DFT results

With r2SCAN+U, we obtain for cadmium manganese oxide (Cd2Mn3O8) (C2/m, #12) an atomic volume of 11.3 Å3/atom. Experimentally, it has a volume of 11.22 Å³/atom (diffraction).
With r2SCAN+rVV10, we obtain for potassium sulfide (KS9) (C2, #5) an atomic volume of 26.4 Å3/atom.
Calculations on GdCu3Mn4O12 (Im-3) with r2SCAN meta-GGA yield an atomic volume of 9.5 Å3/atom.
With HSE06 hybrid DFT, we obtain for calcium molybdenum oxide (Ca2Mo3O8) (R-3m, #166) an atomic volume of 12.3 Å3/atom.
With HSE06 hybrid DFT, we obtain for sodium lithium antimonide (NaLi2Sb) (Fm-3m, #225) an atomic volume of 19.6 Å3/atom.
With r2SCAN+U, we obtain for Na2Ca6Mn8Si15H3O42(BO3) (P1) an atomic volume of 11.6 Å3/atom.
With r2SCAN meta-GGA, we obtain for vanadium molybdenum nitride (V3MoN5) (P6_3mc, #186) an atomic volume of 8.8 Å3/atom.
Calculations on germanium oxide (R-3m, #166) (ISPIN = 1) with r2SCAN+rVV10 yield an atomic volume of 10.7 Å3/atom. In experiments on GeO2 (P42/mnm), the volume is 9.21 Å³/atom (diffraction).
With HSE06 hybrid DFT, we obtain for pseudobrookite-type aluminium titanate an atomic volume of 10.1 Å3/atom.
Calculations on AsTe3Tl3 (P2_13, #198) with r2SCAN+rVV10 yield an atomic volume of 33.4 Å3/atom.
Calculations on lanthanum titanium nitride (LaTiN2) (P4/nmm, #129) with GGA-PBEsol yield an atomic volume of 14.0 Å3/atom.
With HSE06 hybrid DFT, we obtain for strontium tin oxide (SrSn2O5) (Cmcm, #63) an atomic volume of 14.0 Å3/atom.